DFT results

MACE-MPA-0+D3(BJ) (machine-learned potential) predicts that LiBaF3 (Pm-3m) (remark: without LO-TO splitting) has a highest zone-center phonon of 380 cm-1.
GGA-PBEsol predicts that ordered Ga0.75Al0.25P (Amm2) (+0.75% biaxial strain in the (001) plane) (remark: without LO-TO splitting) has a highest zone-center phonon of 435 cm-1.
GFN1-xTB (tight binding) gives titanium disulfide (P-3m1) (-3% biaxial strain in the (0001) plane) (remark: doubtful: it relaxed to a cell whose proportions differ from the given one's by over 8%; without LO-TO splitting) a highest zone-center phonon of 332 cm-1.
GFN1-xTB (tight binding) gives wurtzite gallium phosphide (+1% biaxial strain in the (10-10) plane) (remark: without LO-TO splitting) a highest zone-center phonon of 304 cm-1. Measurements on unstrained GaP (zinc blende, F-43m) find a highest zone-centre phonon of 367 cm⁻¹ (Raman spectroscopy).
MACE-MPA-0 (machine-learned potential) predicts that Zr3HfO8 (P-4m2) (+2.25% biaxial strain in the (001) plane) (remark: without LO-TO splitting) has a highest zone-center phonon of 636 cm-1.
GGA-PBE gives HfSiC2 (P3m1) (-0.5% biaxial strain in the (11-20) plane) (remark: without LO-TO splitting) a highest zone-center phonon of 846 cm-1.
GGA-PBEsol gives SiGe5 (I-4m2) (at 4.5 GPa) (remark: without LO-TO splitting) a highest zone-center phonon of 415 cm-1.
GGA-PBE predicts that Sc2CN (R-3m) (remark: without LO-TO splitting) has a highest zone-center phonon of 604 cm-1.
GGA-PBE gives rock-salt titanium nitride (at 12 GPa) (remark: without LO-TO splitting) a highest zone-center phonon of 550 cm-1.
PET-OMAD-S (machine-learned potential) predicts that ordered BaCl0.4Br1.6 (P4/n) (remark: without LO-TO splitting) has a highest zone-center phonon of 178 cm-1.
PET-OMat-S (machine-learned potential) gives AlScB4 (Pmmm) (remark: without LO-TO splitting) a highest zone-center phonon of 932 cm-1.
MEAM (force field) predicts that fct iron platinum (+0.8% biaxial strain in the (001) plane) (remark: without LO-TO splitting) has a highest zone-center phonon of 224 cm-1.
GGA-PBE gives GaScO3 (R32) (-2.4% biaxial strain in the (0001) plane) (remark: without LO-TO splitting) a highest zone-center phonon of 659 cm-1.
PET-OMAD-S (machine-learned potential) predicts that Zr3N (R-3c) (-2.25% biaxial strain in the (0001) plane, other dimensions held) (remark: without LO-TO splitting) has a highest zone-center phonon of 553 cm-1.
SevenNet-l3i5+D3(BJ) (machine-learned potential) gives AlIn2Sc3N6 (Cm) (remark: without LO-TO splitting) a highest zone-center phonon of 646 cm-1.
GGA-PBEsol predicts that a 2D form of BiSbTe3 (remark: without LO-TO splitting) has a highest zone-center phonon of 170 cm-1.
MACE-MPA-0 (machine-learned potential) gives Al2NiLi (Fm-3m) (at 2 GPa) (remark: without LO-TO splitting) a highest zone-center phonon of 493 cm-1.
PET-OMat-S (machine-learned potential) predicts that ScYN2 (P4/mmm) (remark: without LO-TO splitting) has a highest zone-center phonon of 507 cm-1.
SevenNet-l3i5 (machine-learned potential) predicts that KMgH3 (Pm-3m) (+0.75% biaxial strain in the (001) plane) (remark: without LO-TO splitting) has a highest zone-center phonon of 932 cm-1.
RPBE gives barium disilicide (P6/mmm) (remark: without LO-TO splitting) a highest zone-center phonon of 374 cm-1. In experiments on BaSi2 (orthorhombic, Pnma), the highest zone-centre phonon is 486 cm⁻¹ (film, Raman microscopy).
GGA-PBEsol gives lead scandium niobate (P4/mmm) (remark: without LO-TO splitting) a highest zone-center phonon of 747 cm-1.
MACE-MPA-0 (machine-learned potential) predicts that Al4Rh (R-3m) (remark: without LO-TO splitting) has a highest zone-center phonon of 282 cm-1.
MACE-MPA-0 (machine-learned potential) gives NiMn2 (P4/nmm) (remark: without LO-TO splitting) a highest zone-center phonon of 216 cm-1.
r²SCAN gives hcp silver (P63/mmc) (remark: without LO-TO splitting) a highest zone-center phonon of 161 cm-1.